Calculated properties

ordered Sn0.25Ge0.75S0.5Te0.5 (#6); PBE; mean distance from S to its 3 nearest neighbours: 2.559 Å
potassium molybdenum silver carbide KMo2AgC2 (#187); PBE; density of states within about 0.4 eV of the Fermi level: 0.691 states/eV per atom
CuGaSiO4 (#9), Mn-on-Cu substitution (Mn_Cu), 1 out of 6; r2SCAN; lattice constant a: 6.071 Å; lattice constant b: 10.40 Å; lattice constant c: 5.686 Å; mean distance from the doped site to its 3 nearest neighbours: 2.041 Å; change in volume per atom: 1.088 %
cobalt germanide Co3Ge2 (#187), (11-20) slab, 3.9-Å-thick slab; PBE (remark: doubtful: it includes the strain energy of another functional's geometry); surface energy: 1.28 J/m2
cesium lanthanum lutetium sulfide Cs3La2LuS6 (#12); PBE+D3(BJ) (remark: doubtful: it includes the strain energy of another functional's geometry); energy of mixing from CsLuS2 and CsLaS2 in the R-3m structure: 11.72 meV/atom
cubic BAs; LDA (remark: doubtful: it includes the strain energy of another functional's geometry); formation energy: -0.03 eV/atom
ordered GaTe0.5Se0.5 (#164), isolated sheet, 3 ML; HSE06@PBE; calculated smallest direct gap: 1.468 eV [experiment: GaTe0.5Se0.5 (alloy, monoclinic, C2/m): band gap 1.8 eV (nanostructure, photoluminescence)]
ordered Sn0.5Si0.5O2 (#20), Cl-on-O substitution (Cl_O) (site 2 of 2), with 12.5% chlorine; PBEsol; lattice constant a: 7.651 Å; lattice constant b: 7.494 Å; lattice constant c: 8.269 Å; mean distance from the doped site to its nearest neighbour: 2.088 Å; change in volume per atom: 19.64 %
Sc2O3 (R-3c), (0001) surface, 7.2 Å film; PBEsol (remark: doubtful: it includes the strain energy of another functional's geometry); surface energy: 1.22 J/m2
ordered Sn0.125Si0.875 (#215), neutral vacant Sn site (Va_Sn), 32-atom host supercell; r2SCAN; calculated gap between filled and empty levels: 0.000 eV
molybdenum nitride MoN (#194), neutral vacant Mo site (Va_Mo) (site 2 of 2), Mo-rich environment, 32 atoms per supercell; LDA; formation energy: 0.61 eV
ScInGa2O6 (P3m1), neutral O vacancy (next to 1 Ga and 3 In), 30-atom cell, from the pure elements; MACE-MPA-0 (machine-learned potential); formation energy: 4.40 eV
ordered SnSi1.5Ge1.5C (#160), (11-20) slab, 7.5-Å-thick slab; PBEsol; surface energy: 0.64 J/m2
scandium lead carbide Sc3PbC (#123), N-on-C substitution (N_C), with 12.5% nitrogen and -1.5% equibiaxial strain parallel to (001) in the ordered crystal's frame; PBE; lattice constant a: 4.492 Å; lattice constant c: 4.572 Å; mean distance from the doped site to its 6 nearest neighbours: 2.249 Å; change in volume per atom: -0.245 %
rock-salt RbBr, (110) slab, 9.7-Å-thick slab; PBE0@PBE; calculated smallest direct gap: 5.700 eV [experiment: bulk RbBr (Fm-3m): band gap 7.2 eV]
ordered TaAs0.5P0.5 (#44), (010) slab, 6.8-Å-thick slab; PBEsol; density of states within about 0.2 eV of the Fermi level: 0.513 states/eV per atom
manganese cobalt phosphide MnCoP (#62), (010) slab, 6.8-Å-thick slab; r2SCAN (remark: doubtful); work function: 4.48 eV
GeSSe (#156), neutral vacant Se site (Va_Se) (site 1 of 2), 24-atom host supercell, chemical potentials taken from the elemental phases; PBE+D3(BJ); formation energy: 0.82 eV
ordered In0.5Ga0.5P0.25As0.75 (#160), Ge-on-As substitution (Ge_As) (next to 1 Ga and 3 In), with 16.7% germanium; r2SCAN; lattice constant a: 4.104 Å; lattice constant c: 41.03 Å; mean distance from the doped site to its 4 nearest neighbours: 2.608 Å; change in volume per atom: 0.000 %
ordered Hf0.5Zr0.5Ge0.5Si0.5O4 (#82); PBEsol; shear modulus (Hill average): 98.16 GPa; Young's modulus (Hill average): 258.7 GPa; elastic constant C11: 422.5 GPa; elastic constant C12: 191.5 GPa; elastic constant C13: 146.9 GPa; elastic constant C33: 337.1 GPa
ordered GeS0.5Se0.5 (#11), isolated sheet, 1L; WC (remark: doubtful); electron affinity: 3.73 eV
SrZrAg2Ga2 intermetallic (#44); MACE-MPA-0 (machine-learned potential); lowest optical phonon at the zone centre (negative if imaginary): 60.24 cm⁻¹
CdGeFe4O8 (#216); SCAN; magnetic moment: 1.29 μB/atom
Co6Ni2Si3Ge (Pm); r2SCAN; formation energy: -0.31 eV/atom
hafnium tungsten nitride HfWN2 (#187), (11-20) slab, 5.9-Å-thick slab; PBE; mean distance to the nearest neighbour: 2.099 Å; distance between the film's outermost nuclei: 4.542 Å; shortest distance between two atoms: 2.014 Å
InCu3O2 (R-3m), (0001) surface, 9.7 Å film; PBEsol; work function: 4.57 eV
ordered Mg2Sn0.5Si0.5O4 (#216); MACE-MPA-0 (machine-learned potential); shear modulus (Hill average): 80.67 GPa; Young's modulus (Hill average): 206.8 GPa; highest zone-centre vibration of the computed cell: 755.0 cm⁻¹; energy of mixing from Mg2SnO4 and Mg2SiO4 in the Fd-3m structure: 21.63 meV/atom; Poisson's ratio (Hill average): 0.282; longitudinal speed of sound in a polycrystal: 8.062 km/s
body-centered tetragonal In, (100) slab, 7.7-Å-thick slab; PBEsol; surface energy: 0.50 J/m2 [experiment: In (I4/mmm): mean surface energy 0.63 J/m² (generally measured just below melting point)]
WRuN (P4/nmm); r2SCAN+rVV10; volume: 11.4 Å³/atom
TiSSe (P3m1), sheet, 2 layers; LDA; density of states within about 0.2 eV of the Fermi level: 0.257 states/eV per atom
niobium sulfide Nb2S5 (#5); r2SCAN (remark: doubtful: it relaxed to a cell whose proportions differ from the given one's by over 8%); volume: 25.0 Å³/atom
HfZr2N3 (P-3m1), (10-10) surface, 8.4 Å film; r2SCAN (remark: doubtful: it includes the strain energy of another functional's geometry); surface energy: 2.56 J/m2